{"compound": "LaNi3Zn2", "space_group": "P6/mmm, #191", "method": "DFT-r2SCAN", "magnetic moment per atom [Bohr magnetons per atom]": 0.00}
{"compound": "hexagonal GOS", "space_group": "P-3m1, #164", "method": "DFT-r2SCAN", "magnetic moment per atom [Bohr magnetons per atom]": 0.00}
{"compound": "Pr2Ru3Ge5", "space_group": "Ibam, #72", "method": "DFT-r2SCAN", "remark": "4f moments left out", "magnetic moment per atom [Bohr magnetons per atom]": 0.00}
{"compound": "AcMgGa2", "space_group": "Pnma, #62", "method": "DFT-r2SCAN", "magnetic moment per atom [Bohr magnetons per atom]": 0.00}
{"compound": "MnAl7W12O48", "space_group": "P1, #1", "method": "DFT-r2SCAN", "remark": "the magnetic order is undecided", "magnetic moment per atom [Bohr magnetons per atom]": 0.06}
{"compound": "KH2PO4", "space_group": "P-1", "method": "r2SCAN+rVV10", "magnetic moment per atom [Bohr magnetons per atom]": 0.00}
{"compound": "CaCu5-type GdCo5", "method": "DFT-r2SCAN", "magnetic moment per atom [Bohr magnetons per atom]": 0.12, "measured": "saturation moment per atom = 0.2 μB"}
{"compound": "CaNi4Sb2", "space_group": "I4/mcm", "method": "DFT-r2SCAN", "magnetic moment per atom [Bohr magnetons per atom]": 0.00}
{"compound": "FeGe", "space_group": "Pnma", "method": "DFT-r2SCAN", "magnetic moment per atom [Bohr magnetons per atom]": 1.01, "measured": "FeGe (P213): net moment = 0.5 μB/atom (on a bulk sample)"}
{"compound": "Hf6Zr3N", "space_group": "R-3m, #166", "method": "r2SCAN+rVV10", "magnetic moment per atom [Bohr magnetons per atom]": 0.00}
{"compound": "ordered Ag2BeSiTe3.875Se0.125", "space_group": "P1, #1", "method": "HSEsol", "magnetic moment per atom [Bohr magnetons per atom]": 0.00}
{"compound": "Sc7CrB16", "space_group": "P6/mmm, #191", "method": "DFT-PBEsol", "magnetic moment per atom [Bohr magnetons per atom]": 0.00}
{"compound": "red lead (Pb3O4)", "method": "DFT-HSE06", "magnetic moment per atom [Bohr magnetons per atom]": 0.00}
{"compound": "La2Mn6CrRh7O24", "space_group": "R-3, #148", "method": "DFT-HSE06", "remark": "the magnetic order is undecided", "magnetic moment per atom [Bohr magnetons per atom]": 0.07}
{"compound": "CaZr63", "space_group": "Im-3m, #229", "method": "DFT-r2SCAN", "remark": "the magnetic order is undecided", "magnetic moment per atom [Bohr magnetons per atom]": 0.04}
{"compound": "Y3AgN", "space_group": "Cmcm, #63", "method": "DFT-r2SCAN", "remark": "the magnetic order is undecided", "magnetic moment per atom [Bohr magnetons per atom]": 0.27}